Simulation summary

When neutral copper on the nickel site in NiCu₂Al (space group Cm) (periodic cell with 36 atoms) is calculated with DFT-HSE06, the N(E) within ~0.4 eV of E_F is 0.277 states/eV per atom.
When arsenic replacing selenium (site 2 of 4) in NbMo₃Se₈ (space group P6̄m2) (1 of 24 replaced) is calculated with rev-vdW-DF2, the N(E) within ~0.4 eV of E_F is 0.369 states/eV per atom.
We ran DFT-HSE06 on Ti₅GaSi₂ (space group I4/mcm) and found that its N(E) within ~0.4 eV of E_F is 0.793 states/eV per atom.
When orthorhombic LaVO₃ is calculated with DFT-r2SCAN (remark: not the ground state), the N(E) within ~0.4 eV of E_F is 0.241 states/eV per atom, the spin polarization near E_F is 99.89 % and the largest atomic spin magnetic moment is 1.591 μ_B. When LaVO3 (Pnma) is measured, the ordered moment is 1.3 μB (distorted perovskite, for V, neutron scattering).